Calculated properties

With GLLB-SC, we obtain for Al4Te2SeS (P3m1) (+1% [1-100] uniaxial strain) a calculated minimum direct band gap of 2.635 eV. With HSE06@PBE, we obtain for Ge5SiN8 (R-3m) ((11-20) plane strained biaxially by +1.5%) a calculated minimum direct band gap of 2.923 eV. With PBE+D3(BJ), we obtain for ZrS2 (P-3m1) a calculated minimum direct band gap of 1.410 eV. Calculations on ZrTiO4 (I-4m2) (+3% biaxial strain in the (001) plane) with HSE06 yield a calculated minimum direct band gap of 3.752 eV. Measurements on unstrained ZrTiO4 (alloy, Pbcn) find a band gap of 3.65 eV (diffuse reflectance at room temperature). Calculations on cubic perovskite MgZrO3 with PBE0@PBE yield a calculated minimum direct band gap of 3.301 eV. With mBJ, we obtain for SrPbTi2O6 (P4/mmm) (+0.75% biaxial strain in the (001) plane) a calculated minimum direct band gap of 2.892 eV. With PBE0, we obtain for Mo2SSeTe2 (P3m1) ((0001) in-plane biaxial strain of +2%, no out-of-plane cell relaxation) (remark: doubtful) a calculated minimum direct band gap of 0.918 eV. With HSE06, we obtain for Sn2Ti2SSe7 (P3m1) (+2.4% [11-20] uniaxial strain) a calculated minimum direct band gap of 0.742 eV.